Task: estimate the DFT (r2SCAN) result for Nb_V in a sheet of VPtSe4 (on 1 of 6 sublattice sites).
Answer: lattice constant a 3.610 Å, lattice constant b 5.992 Å, height between the outermost atoms 3.377 Å, mean distance from the doped site to its 6 nearest neighbours 2.604 Å and change in area per atom 1.291 %

Q: What does DFT (LDA) give for a MgZn3O4(010) slab (space group Cmcm, No. 63) (7.8 Å slab)?
A: The electron affinity is 4.67 eV.

Q: What does hybrid DFT (HSE06) give for the (100) surface of LaBi2Sb2 (space group Cmcm) (4.5 Å film)?
A: The calculated band gap is 0.00 eV.

Q: What does SevenNet-l3i5 (machine-learned potential) give for neutral V_O (site 1 of 5) in Zr2O (space group P312, No. 149) (zirconium-rich, 36 atoms/cell)?
A: The formation energy is -0.08 eV.

Task: estimate the r²SCAN+rVV10 result for O_S (site 2 of 3) in Cr5S8 (space group C2/m, No. 12) (on 1 of 16 sublattice sites) (remark: not the ground state; doubtful: it includes the strain energy of another functional's geometry).
Answer: substitution energy -1.57 eV

As measured, YTiO3 (Pnma) has an ordered moment of 0.753 μB (for Ti, the component along the 7.6 Å axis, at 2 K, by neutron diffraction, on a powder).
Task: estimate the r²SCAN+D3(BJ)-ATM result for perovskite YTiO3 (space group Pnma).
Answer: largest spin moment on one atom 0.713 μB

Q: What does DFT (PBEsol) give for Zn_In in Pd4In3 (space group R-3, No. 148) (on 1 of 12 sublattice sites)?
A: The substitution energy is 0.10 eV.

Task: estimate the DFT (r2SCAN) result for the (100) surface of BaLaBi (space group I4/mmm) (4.9 Å film).
Answer: mean distance to the nearest neighbour 3.384 Å, distance between the film's outermost nuclei 3.901 Å and shortest distance between two atoms 3.288 Å